Simulation summary

pyrite PtN₂, +0.8% (001) biaxial strain by r2SCAN meta-GGA => electron effective mass 0.53 m_e
NbTi₂Te₄ [C2/m, no. 12] by PET-OMat-S (machine-learned potential) => formation energy -0.59 eV/atom
LiNbO3-type TaLiO₃ by LAK (remark: doubtful) => hole mass (harmonic mean over directions) 1.969 m_e
C₂F₆Se [P2₁/m, no. 11], at 4.5 GPa by HSE06+D3 (remark: doubtful: two programs disagree under rev-vdW-DF2) => volume 11.9 Å³/atom
InGeSb [R3m, no. 160] by HSE06 hybrid DFT (remark: without LO-TO splitting) => highest zone-center phonon 193 cm-1
Sc2In3YN6 [P3m1] by DFT (PBEsol) => electron effective mass 0.50 m_e
NbAg3 [P4/nmm], -0.5% uniaxial strain along [001] by r2SCAN meta-GGA => density of states within about 0.2 eV of the Fermi level 0.426 states/eV per atom, energy relative to the unstrained cell 0.168 meV/atom, uniaxial stress, positive in tension -0.524 GPa
AsSBr [P-1] by rVV10 => lowest optical phonon at the zone centre (negative if imaginary) 28.40 cm⁻¹
β-SnSe [Cmcm], at 1 GPa by r²SCAN+rVV10 => volume 25.8 Å³/atom [experiment: SnSe (Fm-3m) at ambient pressure: volume 27.27 Å³/atom (diffraction)]
Ga₆P₂AsSb₃ [P3m1, no. 156] by rMGGAC => calculated band gap 0.33 eV
Hf5Sb4 [P63/mcm] by r2SCAN meta-GGA => formation energy -0.50 eV/atom
Mn₄NbTi [P3̄m1, no. 164] by HSE03 => density of states within about 0.4 eV of the Fermi level 0.942 states/eV per atom